First-principles data

At the PET-OMat-S (machine-learned potential) level, BeFe$_{2}$Si (Fm$\bar{3}$m) shows an average volume per atom of 9.8 Å^3/atom.
At the TASK level, GeHfO$_{3}$ (Pm$\bar{3}$m) (under an applied pressure of 12 GPa) shows an average electron effective mass of 0.31 m_e.
At the PBEsol level, TaVO$_{5}$ (Pmc2$_{1}$) shows a unit-cell edge length a of 3.395 Å, a length of lattice vector b of 11.67 Å, a c lattice constant of 5.452 Å, a calculated density of 4.793 g/cc, a mean nearest-neighbor separation of 1.771 Å and a minimum distance from Ta to its nearest neighbors of 1.831 Å.
At the MS-PBEl level, HfNbAg (I4mm) (keeping the HfZrAg lattice) shows a density of states within about 0.2 eV of the Fermi energy of 1.463 states/eV per atom and an average band velocity magnitude at E$_{F}$ of 2.384 10⁵ m/s.
At the HSE06 level, ordered AlP$_{0.5}$Sb$_{0.5}$ (Pmc2$_{1}$) shows a computed E$_{g}$^dir of 1.453 eV.
At the HSE06 level, cubic PSN (Fm$\bar{3}$m) shows a computed E$_{g}$^dir of 3.666 eV and a hole effective mass (harmonic mean over directions) of 0.453 m_e. As measured, Pb2ScNbO6 (alloy, Pm-3m) has a band gap of 3.2 eV (optical absorption edge).
At the r²SCANh level, Ga4Al3InAs6Sb2 (Cm) (+2.4% uniaxial strain along [100]) shows a computed energy gap of 1.03 eV.
According to PBEsol, Ca$_{6}$SnSiO$_{2}$ (Fm$\bar{3}$m) has an average volume per atom of 21.1 Å^3/atom.
At the PBEsol level, double perovskite Ba2ScTaO6 (Fm-3m) shows a ΔE$_{f}$ of -3.33 eV/atom.
According to rVV10, silicon(II) sulfide (SiS) (Cmc2$_{1}$) (uniaxial strain ε = +1.5% along [100]) has an energy relative to the unstrained structure of 2.316 meV atom⁻¹ and a uniaxial stress σ (positive in tension) of 2.218 GPa.
According to vdW-DF3-opt1, CdPb$_{4}$Se$_{5}$ (I4/mmm) has a computed energy gap of 0.29 eV.
At the PBEsol level, LiSmS$_{2}$ (R$\bar{3}$m) shows a bulk modulus of 46 GPa.